Task: estimate the DFT (r2SCAN) result for Sr3Cu2Sc2O5S2 [I4/mmm, No. 139].
Answer: computed bandgap 2.3 eV
When it is measured, the band gap is 3.14 eV (undoped).

Task: estimate the DFT (PBE) result for URu2Si2 [I4/mmm].
Answer: spin magnetic moment of U 1.82 Bohr magnetons
Experiment gives it an ordered moment of 0.03 μB (for U, approximate saturation moment).

Q: What does PBE0 give for ZnWO4 [P2/c]?
A: The static εr is 18.
In the lab, it shows a static permittivity of 15 (microwave permittivity).

Task: estimate the vdW-DF2 result for paraelectric rubidium dihydrogen orthophosphate [I-42d, No. 122].
Answer: computed Eg (direct) 5.09 eV

Q: What does r²SCAN0 give for lithium perchlorate [Pnma, No. 62]?
A: The E_f is -0.6 eV atom⁻¹.
Measurements on it find a formation enthalpy of -381 kJ/mol (298.15 K, evaluated thermochemical table).

Q: What does r²SCAN+rVV10 give for green phase Er-211 (remark: in its own antiferromagnetic order; 4f moments left out)?
A: The magnetic moment is 0.0 μ_B/atom.

Q: What does AM05 give for tetraberyllium boride [P4/nmm, No. 129]?
A: The G (polycrystalline average) is 152 GPa, the isotropic Young's modulus is 335 GPa, the effective isotropic Poisson ratio is 0.102, the elastic stiffness c11 is 378 GPa, the elastic stiffness c12 is -14.5 GPa and the elastic stiffness c13 is 57.4 GPa.
Measurements on it find a shear modulus of 135 GPa (ceramic, contains BeO and BeB2 impurities, some porosity) and a Poisson's ratio of 0.094 (ceramic, 1.5% voids).

Task: estimate the hybrid DFT (HSE06) result for Ba2InSbSe5 [Cmc2_1, No. 36].
Answer: lattice parameter a 4.292 Å, unit-cell edge length b 19.189 Å and lattice parameter c 13.240 Å
In the lab, it shows a = 4.305, b = 18.968, c = 13.034 Å (153 K, diffraction, on the paper's own axes).

Task: estimate the G0W0@r²SCAN result for orpiment (arsenious sulfide) [P2_1/c, No. 14] (r2SCAN+rVV10 optimized structure).
Answer: computed Eg (direct) 3.26 eV
Experimentally, As2S3 (phase not stated) has a smallest direct gap of 2.9 eV (single crystal, optical absorption and reflectivity).

Task: estimate the B3LYP result for Pb2V2O5(SeO3)2 [P-1, No. 2].
Answer: lattice parameter a 7.039 Å, unit-cell edge length b 7.328 Å, lattice parameter c 10.175 Å, interaxial angle alpha 97.83 deg, angle between the a and c axes 93.51 deg and lattice angle γ 95.70 deg

Task: estimate the optB86b-vdW result for half-Heusler GdPdBi.
Answer: spin magnetic moment of Gd 6.95 Bohr magnetons

Task: estimate the diffusion Monte Carlo result for rock-salt silver monobromide (structure relaxed at the r²SCAN level).
Answer: cohesion energy 2.58 eV atom⁻¹
In experiments on AgBr (Fm-3m), the cohesive energy is 2.55 eV per atom.

Task: estimate the DFT (r2SCAN) result for LiAlO2 [P41212].
Answer: volume 10 Å³ per atom
Experimentally, LiAlO2 (P41212) has a volume of 10.43 Å³/atom (345 K, diffraction).

Q: What does rev-vdW-DF2 give for Mo [Im-3m]?
A: The lattice parameter a is 3.148 Å.
Experiment gives Mo (Im-3m) a = 3.14 Å (bcc, 293 K).

Q: What does hybrid DFT (HSE06) give for antifluorite dimagnesium plumbide?
A: The volume is 27 Å³ per atom.
As measured, it has a volume of 26.38 Å³/atom (293 K, diffraction).

Q: What does r²SCAN+U give for blue bronze K3Mo10O30?
A: The magnetic moment is 0.0 μ_B/atom.

Task: estimate the DFT (r2SCAN) result for rhombohedral dibismuth tritelluride.
Answer: electronic part of the relative permittivity (εel) 20.5
In experiments on Bi2Te3 (R-3m), the electronic permittivity is 50 (along c).

Q: What does revTPSS give for PrPt2 [Fd-3m, No. 227]?
A: The E_f is -1.0 eV atom⁻¹.

Q: What does vdW-DF2 give for herzenbergite (stannous sulfide)?
A: The longitudinal sound velocity is 2.84 km/s, the transverse speed of sound is 1.62 km/s and the Debye temp. is 168 K.
In experiments on it, the longitudinal speed of sound is 3715 m/s (ultrasonic pulse echo), the transverse speed of sound is 1701 m/s, or 1.701 km/s (ultrasonic pulse echo) and the Debye temperature is 190 K (effective lattice temperature seen by Sn, high-temperature region, 119Sn Mössbauer recoil-free fraction).

Q: What does optB86b-vdW give for LuSi [Cmcm]?
A: The volume is 20 Å³ per atom.

Task: estimate the r²SCANh result for α-BeCl2 [Ibam].
Answer: E_f -1.7 eV atom⁻¹
In experiments on BeCl2 (Ibam), the formation enthalpy is -494 kJ/mol (SiS2 type).

Q: What does r²SCAN+D4 give for BaNd2CuO5 [P4/mbm, No. 127]?
A: The lattice parameter a is 6.704 Å and the lattice parameter c is 5.811 Å.
Experimentally, it has a = 6.695, c = 5.819 Å (diffraction).

Q: What does BLYP give for foordite (tin niobate)?
A: The lattice parameter a is 17.577 Å, the unit-cell edge length b is 4.975 Å, the lattice parameter c is 5.768 Å and the angle between the a and c axes is 92.55 deg.
When SnNb2O6 (C2/c) is measured, a = 17.12 Å (film, 20 nm, X-ray diffraction, on the paper's own axes).

Q: What does HSE06+D3 give for Nb2CAs MAX phase?
A: The lattice parameter a is 3.267 Å and the lattice parameter c is 11.744 Å.
When Nb2CAs (P63/mmc) is measured, a = 3.31, c = 11.9 Å (MAX phase).